{"formula": "Zr", "case": "(10-10) film, about 11 Å thick", "xc": "PBEsol", "calculated electronic band gap [eV]": 0.00}
{"formula": "(10-10) Al6As5P surface", "sg": "P31m", "case": "18.1-Å-thick slab", "xc": "PBE", "surface formation energy [J/m^2]": 0.65}
{"formula": "(111) cubic BaCl2 surface", "case": "4.3-Å-thick slab", "xc": "PBEsol", "IP [eV]": 7.04}
{"formula": "(11-20) wurtzite CdTe surface", "case": "9.2-Å-thick slab", "expt.": "CdTe (P63mc): band gap 1.47 eV (film, UV-Vis absorption)", "xc": "HSE06@PBE", "calculated min. direct gap [eV]": 2.370}
{"formula": "YP", "sg": "Fm-3m", "case": "(001) surface, 16.8 Å film", "xc": "PBEsol", "mean nearest-neighbour distance [Å]": 2.773, "film thickness (nucleus to nucleus) [Å]": 14.11, "smallest interatomic separation [Å]": 2.720}
{"formula": "MgAl2S4", "sg": "R-3m", "case": "sheet, 2 layers", "xc": "LDA", "CBM depth below vacuum [eV]": 3.62}
{"formula": "rutile SnO2", "sg": "P4_2/mnm", "expt.": "band gap 3.6 eV (rutile, single crystal)", "xc": "HSE03", "calculated max. energy gap near E_F [eV]": 2.431, "calculated highest occupied to lowest unoccupied eigenvalue gap [eV]": 2.431}
{"formula": "NbW2", "sg": "P-3m1", "xc": "rVV10", "N(E) within ~0.2 eV of E_F [states/eV per atom]": 0.429}
{"formula": "(100) Ni2GaSb surface", "sg": "Pmn2_1", "case": "5.5-Å-thick slab", "xc": "PBE", "workfunction [eV]": 4.70}
{"formula": "HfZrTi2O8", "sg": "Cmm2", "case": "substitutional vanadium impurity at the Ti site (site 1 of 2), x_V = 25%", "xc": "PBEsol", "total magnetic moment per cell [Bohr magnetons]": 1, "largest single-site spin moment (m_max) [Bohr magnetons]": 0.738}
{"formula": "(100) In5P4As surface", "sg": "I-4m2", "case": "4.2-Å-thick slab", "xc": "r²SCAN", "calculated min. direct gap [eV]": 2.006}
{"formula": "La3Ag4Sn4", "sg": "Immm", "xc": "PBEsol", "volume [Å^3/atom]": 24.4}
{"formula": "TiB", "sg": "Pnma", "case": "(001) surface, 6.7 Å film", "xc": "PBE", "N(E) within ~0.2 eV of E_F [states/eV per atom]": 0.768}
{"formula": "Sn4SeS3Te4", "case": "2D sheet", "xc": "PBE", "mean nearest-neighbour distance [Å]": 2.731, "thickness d from the bottommost to the topmost atom [Å]": 3.647, "lattice constant a [Å]": 7.825, "lattice parameter b [Å]": 13.64, "average nearest-neighbor distance around Se (CN = 3) [Å]": 2.740, "average nearest-neighbor distance around S (CN = 3) [Å]": 2.630}
{"formula": "(100) ferroelectric orthorhombic ZrO2 surface", "case": "7.9-Å-thick slab", "expt.": "ZrO2 (amorphous): mean surface energy 0.7 J/m² (surface enthalpy, derived from experimental data)", "xc": "SevenNet-l3i5+D3(BJ) (machine-learned potential)", "remark": "doubtful: the cells may differ in a second way, such as a distortion that only some of them made, so their differences needn't come from the stated change", "surface formation energy [J/m^2]": 1.45}
{"formula": "BN", "sg": "P-6m2", "expt.": "optical gap 6.04 eV (deep-UV cryogenic micro-photoluminescence of the exciton)", "xc": "HSE06@PBE", "calculated electronic band gap [eV]": 5.68}
{"formula": "(11-20) In2GaAl2Sb5 surface", "sg": "R3m", "case": "6.8-Å-thick slab", "xc": "PBE", "mean nearest-neighbour distance [Å]": 2.741, "film thickness (nucleus to nucleus) [Å]": 5.309, "smallest interatomic separation [Å]": 2.670}
{"formula": "(110) B2 CsCl surface", "case": "17.2-Å-thick slab", "xc": "PBE+D3(BJ)", "CBM depth below vacuum [eV]": 0.92}
{"formula": "Al4P2S3", "case": "(11-20) thin film, roughly 8 angstroms thick, using the ordered phase's crystallographic axes, outermost sulfur atoms replaced by selenium", "xc": "PBE", "calculated electronic band gap [eV]": 0.00}
{"formula": "TiBrCl", "sg": "P4/nmm", "case": "(100) surface, 4.6 Å film", "xc": "PBEsol", "IP [eV]": 3.63}
{"formula": "(100) SrI2 surface", "sg": "Pnma", "case": "18.9-Å-thick slab", "xc": "PBE", "IP [eV]": 6.28}
{"formula": "ScAl2InN4", "sg": "Pmmm", "xc": "r²SCAN", "elastic Debye temperature θ_D [K]": 810.1}
{"formula": "Al2O3", "sg": "P3121", "case": "(0001) surface, 5.5 Å film", "expt.": "Al2O3 (phase not stated): mean surface energy 0.905 J/m² (polycrystal)", "xc": "LDA", "remark": "doubtful: it includes the strain energy of another functional's geometry", "surface formation energy [J/m^2]": 1.62}
{"formula": "PdGa2Al2Ge", "sg": "R3m", "xc": "PBEsol", "volume [Å^3/atom]": 18.2}